First-principles data

monoclinic Li₂Ge₂S₃ (C2/m, monoclinic) by HSE06 hybrid DFT → V/N 20.6 Å3/atom
In2ZrCl6 (P-31m), at 1.5 GPa by DFT-LDA → V/N 26.3 Å3/atom
monoclinic V₂PtS₆ (C2/m, monoclinic), at a pressure of 6 GPa by rVV10 → V/N 16.5 Å3/atom
tetragonal AuPt₅P (P4/mmm, tetragonal) by MS1 → V/N 15.1 Å3/atom
hexagonal YCsO₂ (P6₃/mmc, hexagonal), at a pressure of 10 GPa by PET-MAD-S 1.6 (machine-learned potential) → V/N 16.7 Å3/atom
Hf2ZrSe4Te2 (P-3m1), +1.5% biaxial strain in the (0001) plane by r²SCAN+D3(BJ) → V/N 27.7 Å3/atom
monoclinic TiZrN₂ (P2/m, monoclinic) by r2SCAN meta-GGA → V/N 10.9 Å3/atom
orthorhombic Nb₆SrO₁₆ (Amm2, orthorhombic) by r²SCAN+rVV10 → V/N 12.8 Å3/atom
SrFeN2 (Cmce) by PET-MAD-S 1.6 (machine-learned potential) → V/N 13.6 Å3/atom
tetragonal Zn₂CdMg₂S₅ (I-4m2, tetragonal) by r2SCAN meta-GGA → V/N 21.9 Å3/atom
tetragonal Ni₅Pt₂Fe₂Mn (P4mm, tetragonal) by PET-OMat-S (machine-learned potential) → V/N 12.3 Å3/atom
orthorhombic TiYNO₂ (I2₁2₁2₁, orthorhombic) by GGA-PBEsol → V/N 11.3 Å3/atom
tetragonal Ba₅Sb₂OSe (P4/mmm, tetragonal) by WC → V/N 36.0 Å3/atom
TiWRu2Si4 (P2/m) by GGA-PBEsol → V/N 13.8 Å3/atom
tetragonal Ga₂Rh₄CrAl (P4/mmm, tetragonal) by HSE06 hybrid DFT → V/N 13.5 Å3/atom
orthorhombic MoWFe₂S₈ (Imm2, orthorhombic) by DFT-LDA → V/N 15.9 Å3/atom
monoclinic C₂N₄O₄S₃ (C2/c, monoclinic), at a pressure of 3 GPa by MACE-MPA-0+D3(BJ) (machine-learned potential) → V/N 13.7 Å3/atom; vs experiment: C2N4O4S3 (C2/c) at ambient pressure: volume 15.61 Å³/atom (293 K, diffraction)
wurtzite MgTe, uniaxially strained by -3% along [11-20] by PET-OMat-S+D3(BJ) (machine-learned potential) → V/N 32.7 Å3/atom; vs experiment: unstrained MgTe (P63mc): volume 33.00 Å³/atom (diffraction)
BaHfP2 (R-3m) by PET-MAD-S 1.6 (machine-learned potential) → V/N 24.5 Å3/atom
Cu2ZnSiSSe3 (P1) by GGA-PBEsol → V/N 20.0 Å3/atom
triclinic Ag₂MgGeTe₄ (P1, triclinic) by HSE06 hybrid DFT → V/N 32.1 Å3/atom
monoclinic AuInAs₂ (C2/m, monoclinic), (001) biaxial strain, ε = +1.6% by PET-OMat-S (machine-learned potential) → V/N 23.5 Å3/atom
monoclinic Ga₅Al₃Ca₂ (P2, monoclinic) by r2SCAN meta-GGA → V/N 20.3 Å3/atom
hexagonal PdHfSb (P-62m, hexagonal), (0001) biaxial strain, ε = -0.5% by CHGNet 0.3.0 (machine-learned potential) → V/N 19.5 Å3/atom